Calculations on YZnGa2 (space group P4/mmm) with SevenNet-0 (machine-learned potential) yield an atomic volume of 19.3 Å³ per atom.
Calculations on V4Mn5Os (space group Cmmm) with r2SCAN (remark: doubtful) yield an atomic volume of 13.9 Å³ per atom.
Calculations on lanthanum sulfide bromide (space group P4/nmm) with rVV10 yield an atomic volume of 29.8 Å³ per atom.
Calculations on BaP (space group P-62m) with r2SCAN yield an atomic volume of 33.6 Å³ per atom.
Calculations on MgZn<sub>4</sub>Se<sub>2</sub>Te<sub>3</sub> (space group R3m) (under uniaxial strain of +1% in the [1-100] direction) with PBEsol yield an atomic volume of 26.7 Å³ per atom.
Calculations on V<sub>2</sub>Pd (space group P4/nmm) (at 2 GPa) with r2SCAN yield an atomic volume of 13.7 Å³ per atom.
Calculations on Ga<sub>5</sub>PBi<sub>3</sub>Sb (space group Imm2) with PBEsol yield an atomic volume of 28.5 Å³ per atom.
Calculations on Ga3P2As (space group P3m1) (-3% biaxial strain in the (0001) plane) with PBEsol yield an atomic volume of 20.0 Å³ per atom.
Calculations on La<sub>6</sub>BiAsO<sub>12</sub> (space group R-3) with SCAN+rVV10 yield an atomic volume of 17.1 Å³ per atom.
Calculations on AuGeTe<sub>4</sub> (space group C2/m) (+2.4% isotropic strain within the (010) plane) with BEEF-vdW yield an atomic volume of 30.0 Å³ per atom.
Calculations on hafnium disulfide (space group C2/m) with r2SCAN+D3(BJ) yield an atomic volume of 22.1 Å³ per atom.
With r2SCAN+rVV10, we obtain for α-tin (+2.4% isotropic strain within the (001) plane) an atomic volume of 35.7 Å³ per atom. Experiment gives unstrained Sn (Fd-3m) a volume of 34.19 Å³/atom (diffraction).